DFT results

We ran r2SCAN+U on V2ReO6 [P42/mnm, No. 136] and found that its density ρ is 6.82 g/cm^3, its energy relative to competing phases is 8 meV atom⁻¹ and its Fermi-level density of states is 0.41 per eV per atom.
We ran r2SCAN+D4 on H3IO2 [Cm, No. 8] and found that its density ρ is 3.00 g/cm^3 and its energy relative to competing phases is 58 meV atom⁻¹.
We ran PBEsol on CuFeO(PO4) [C2/c] and found that its enthalpy of formation is -1.51 eV atom⁻¹.
We ran r2SCAN+U on MnPuF6 [Cmcm] and found that its density ρ is 4.13 g/cm^3.
We ran r2SCAN on Ta2GaC MAX phase [P63/mmc, No. 194] and found that its elastic shear modulus is 121.9 GPa and its elastic modulus is 307 GPa.
We ran r2SCANh on KBaNbS4 [I-4, No. 82] and found that its enthalpy of formation is -1.59 eV atom⁻¹.
We ran r2SCAN on NaTiCl4 [Fmmm, No. 69] and found that its mean atomic volume is 26.1 Å3/atom.
We ran r2SCAN on CsNdZnO3 [P63/mmc] (remark: 4f moments left out) and found that its net magnetization is 0.00 μ_B/atom.
We ran r2SCAN+rVV10 on Cs2CuAuCl6 [I4/mmm, No. 139] and found that its enthalpy of formation is -1.41 eV atom⁻¹.
We ran r2SCAN+D4 on Ge2HS4Br [P1, No. 1] and found that its mean atomic volume is 23.8 Å3/atom.
When Zr2TiBi3 [P63/mmc] is calculated with r2SCAN, the density ρ is 9.07 g/cm^3, the cohesive energy is 4.18 eV atom⁻¹ and the Fermi-level density of states is 0.66 per eV per atom.
When LiCu3Fe4O12 [Im-3, No. 204] is calculated with r2SCAN+U, the max. atomic moment is 3.76 μB, the magnetic polarization J is 1.09 T, the absolute spin polarisation at the Fermi level is 95 % and the FM stabilisation energy against the most favourable competing order is 56 meV per magnetic atom.
When PbBi2O6 [P-31m, No. 162] is calculated with LDA, the enthalpy of formation is -1.14 eV atom⁻¹.
When AgAl3S5 [P1, No. 1] is calculated with r2SCAN+rVV10, the net magnetization is 0.00 μ_B/atom.
We ran r2SCAN on Li3Ta3Pd2Pt4 [Cm, No. 8] and found that its elastic shear modulus is 48 GPa and its elastic modulus is 122 GPa.
When Ti3Cu4 [I4/mmm, No. 139] is calculated with r2SCAN, the enthalpy of formation is -0.14 eV atom⁻¹. As measured, it has a formation enthalpy of -68 kJ/mol (calorimetry).
When YSnF7 [P21, No. 4] is calculated with r2SCAN+rVV10, the mean atomic volume is 14.4 Å3/atom. Experiment gives it a volume of 14.43 Å³/atom (293 K, diffraction).
We ran PBE on Ni6Fe3Se4S4 [R3m, No. 160] and found that its mean atomic volume is 15.7 Å3/atom.
When Ta5Ni2Ge3 [P4/mbm, No. 127] is calculated with r2SCAN, the net magnetization is 0.00 μ_B/atom.
We ran r2SCAN+U+rVV10 on Mn(SeO3)2 [P21/c] and found that its net magnetization is 0.33 μ_B/atom.
When Be2NF [R-3m, No. 166] is calculated with HSE06, the calculated electronic band gap is 6.37 eV.
When LaH2Br [R-3m] is calculated with r2SCAN+rVV10, the net magnetization is 0.00 μ_B/atom.
We ran r2SCAN on LiCaSi [Immm] and found that its max. atomic moment is 0.08 μB, its magnetic polarization J is 0.07 T, its absolute spin polarisation at the Fermi level is 31 % and its FM stabilisation energy against the most favourable competing order is 22 meV per magnetic atom.
When antiperovskite potassium auride oxide is calculated with r2SCAN, the net magnetization is 0.00 μ_B/atom.
When Si2H4Cl3 [P1, No. 1] is calculated with PBE+D3, the mean atomic volume is 19.0 Å3/atom.
We ran r2SCAN on LiMgGaF6 [P-31c, No. 163] and found that its enthalpy of formation is -3.28 eV atom⁻¹.
When YPt2Ge2 [P4/nmm, No. 129] is calculated with r2SCAN, the bulk elastic modulus is 143 GPa.
When elpasolite K2NaTiF6 is calculated with PBE, the calculated smallest valence-to-conduction band separation at the same k-point is 0.28 eV.
When LiBa2AuSb2 [Pmmn] is calculated with HSE06, the calculated smallest valence-to-conduction band separation at the same k-point is 0.70 eV.
We ran HSE06 on La2SnO2S3 [Pnma] and found that its calculated smallest valence-to-conduction band separation at the same k-point is 2.84 eV and its calculated fundamental gap including spin–orbit effects is 2.79 eV.
When CeTe [Pm-3m] is calculated with PBE, the enthalpy of formation is -1.24 eV atom⁻¹. In experiments on CeTe (Fm-3m), the formation enthalpy is -336 kJ/mol (calorimetry).
When Cs2Li3Mn3O8 [F222] is calculated with r2SCAN+U, the enthalpy of formation is -1.67 eV atom⁻¹.